Simulation summary

At the HSE06@PBE level, a sheet of Bi2Te2S in R-3m (3 layers) shows a calculated smallest valence-to-conduction band gap at the same k-point of 0.697 eV. Experimentally, bulk Bi2Te2S (R-3m) has a band gap of 0.22 eV (polycrystal, from the Seebeck coefficient against temperature).
At the r²SCAN+rVV10 level, a cubic cesium hexafluoroaluminate(110) slab in #225 (t_film = 9.8 Å) shows a calculated smallest valence-to-conduction band gap at the same k-point of 5.713 eV.
At the HSE06@PBE level, KAgBr2 in P-3m1 shows a calculated smallest valence-to-conduction band gap at the same k-point of 3.680 eV.
According to PBEsol+D3(BJ), the (10-10) face of AlN (aluminum nitride) (t_film = 5.4 Å) has a calculated smallest valence-to-conduction band gap at the same k-point of 2.698 eV. Experiment gives bulk AlN (2H, P63mc) a band gap of 6.2 eV (300 K).
At the r²SCAN level, a monoclinic SnGe4(100) slab in #12 (hydrogen-terminated film, 18.2 Å thick) shows a calculated smallest valence-to-conduction band gap at the same k-point of 0.295 eV.
At the revTPSS level, a rutile hafnia(001) slab (t_film = 8.0 Å) shows a calculated smallest valence-to-conduction band gap at the same k-point of 3.482 eV. Measurements on bulk HfO2 (phase not stated) find a smallest direct gap of 5.9 eV.
According to GGA-PBEsol, the (0001) surface of hexagonal diamond Si in P63/mmc (6.3 Å film, hydrogen-capped) has a calculated smallest valence-to-conduction band gap at the same k-point of 1.678 eV. In experiments on bulk Si (Fd-3m), the smallest direct gap is 3.48 eV.
At the HSE06@PBE level, an orthorhombic CsAgCl2(001) slab in #63 (t_film = 8.7 Å) shows a calculated smallest valence-to-conduction band gap at the same k-point of 4.199 eV.
According to r²SCAN, AlSnN2Br in I-4m2 has a calculated smallest valence-to-conduction band gap at the same k-point of 0.893 eV.
According to optB88-vdW, a zinc blende mercury telluride(110) slab (t_film = 4.7 Å) has a calculated smallest valence-to-conduction band gap at the same k-point of 1.561 eV. Experimentally, bulk HgTe (F-43m) has a band gap of 0 eV (a semimetal, at an unstated temperature).
According to HSE06@PBE, the (110) surface of Li2SiO3 in Cmc21 (9.3 Å film) has a calculated smallest valence-to-conduction band gap at the same k-point of 5.863 eV.
According to GGA-PBEsol, a beta-tin nitride(0001) slab in #176 (t_film = 5.2 Å) (remark: doubtful: the gap is so narrow that the bands may be crossed or inverted) has a calculated smallest valence-to-conduction band gap at the same k-point of 0.196 eV. As measured, bulk Sn3N4 (γ, spinel, Fd-3m) has a band gap of 1.6 eV (direct, approximate).
At the GGA-PBEsol level, arsenopyrite iron arsenic sulfide shows a calculated smallest valence-to-conduction band gap at the same k-point of 0.920 eV. Measurements on it find a band gap of 0.78 eV.
According to HSE06@PBE, the (10-10) surface of SiGe in P63mc (10.2 Å film, hydrogen-capped) has a calculated smallest valence-to-conduction band gap at the same k-point of 1.398 eV.
At the HSE level, a cubic Cu4OSe(110) slab in #215 (t_film = 9.9 Å) shows a calculated smallest valence-to-conduction band gap at the same k-point of 0.710 eV.
At the GGA-PBE level, a trigonal CdZnS2(11-20) slab in #156 (t_film = 3.9 Å) shows a calculated smallest valence-to-conduction band gap at the same k-point of 2.682 eV.
At the GGA-PBE level, the (010) surface of CdHgZn2S4 in Cm (7.9 Å film) shows a calculated smallest valence-to-conduction band gap at the same k-point of 2.131 eV.
At the PBEsol+D3(BJ) level, an orthorhombic GaAlAs2(010) slab in #26 (t_film = 20.8 Å) shows a calculated smallest valence-to-conduction band gap at the same k-point of 1.089 eV.
At the HSE06@PBE level, a CuPt-ordered Ga2PAs(11-20) slab in #160 (t_film = 3.9 Å) shows a calculated smallest valence-to-conduction band gap at the same k-point of 2.632 eV. In the lab, GaP0.5As0.5 (alloy, F-43m) shows a smallest direct gap of 2.04 eV (polycrystal, 1e+17 carriers per cm³, 300 K, electroreflectance).
According to HSE06@PBE, a nanosheet of orthorhombic W2S3Te in #31 (1 ML) has a calculated smallest valence-to-conduction band gap at the same k-point of 2.141 eV.
According to GGA-PBEsol, the (100) surface of rutile GeO2 in P42/mnm (8.9 Å film) has a calculated smallest valence-to-conduction band gap at the same k-point of 2.130 eV. In the lab, bulk GeO2 (rutile, P42/mnm) shows a band gap of 4.68 eV (10 K, optical absorption).
At the HSE06@PBE level, the (110) surface of Cs2SnBr2I4 in Imm2 (20.6 Å film) shows a calculated smallest valence-to-conduction band gap at the same k-point of 1.402 eV. In experiments on Cs2SnBr2I4 (alloy, Fm-3m), the optical gap is 1.4 eV (film, UV-vis-NIR absorption edge).
At the optB88-vdW level, the (110) surface of GeSiO4 in I41md (8.7 Å film) shows a calculated smallest valence-to-conduction band gap at the same k-point of 2.774 eV.
According to LDA, a trigonal Hg3S2Te(11-20) slab in #156 (t_film = 4.3 Å) has a calculated smallest valence-to-conduction band gap at the same k-point of 1.153 eV.